At the revPBE level, zircon-type O4VY shows an ε_inf of 4.16. Experimentally, O5SiY2 (C2/c) has an electronic permittivity of 3.16 (greatest principal value, infrared generalized ellipsometry). At the revPBE+D3 level, X2-O5SiY2 in #15 shows an ε_inf of 3.50. In experiments on GeMg2 (Fm-3m), the electronic permittivity is 13.9. According to r2SCAN, antifluorite GeMg2 in #225 (on the r2SCAN+rVV10 structure) has an ε_inf of 12.9. According to BLYP, BaGa2O8Si2 in #15 has an ε_inf of 2.79. In experiments on FLi (Fm-3m), the electronic permittivity is 1.9 (table mostly at 300 K). According to revPBE, FLi in #225 has an ε_inf of 2.01. According to PBE0, Ag6Mo10O33 in #2 (remark: it relaxed far from the starting structure) has an ε_inf of 3.91. According to HSE06+D3, layered perovskite Nb2O7Sr2 in #36 has an ε_inf of 4.12. According to r2SCAN, 6H-perovskite Ba3O9Sb2Zn (on the r2SCAN+D4 structure) has an ε_inf of 3.96. In the lab, CCaO3 (R-3c) shows an electronic permittivity of 2.182 (calcite, along c, extrapolated from visible refractive index, refractive index dispersion). According to RPBE, calcite CCaO3 in #167 has an ε_inf of 2.65. Experiment gives BrNa (Fm-3m) an electronic permittivity of 2.62 (NaCl structure, square of refractive index). At the revPBE+D3 level, B1 BrNa shows an ε_inf of 2.86. Measurements on Ga2O3 (C2/m) find an electronic permittivity of 3.6 (β). At the r2SCAN level, beta-Ga2O3 in C2/m (on the r2SCAN+D4 structure) shows an ε_inf of 3.76. In the lab, F2Pb (Fm-3m) shows an electronic permittivity of 2.9 (fluorite, approximate value). According to r2SCAN0, cubic F2Pb has an ε_inf of 2.96. According to PBE+D3, diopside (CaMgO6Si2) has an ε_inf of 3.02. At the LDA level, Ca2O7Ta2 in #5 shows an ε_inf of 4.75. In the lab, HgIn2Te4 (I-42m) shows an electronic permittivity of 8.53 (defect stannite, single crystal, along c, 300 K, infrared reflectivity). According to r2SCAN0, HgIn2Te4 in I-42m has an ε_inf of 8.09. According to revPBE+D3, rhombohedral AlNdO3 has an ε_inf of 4.55.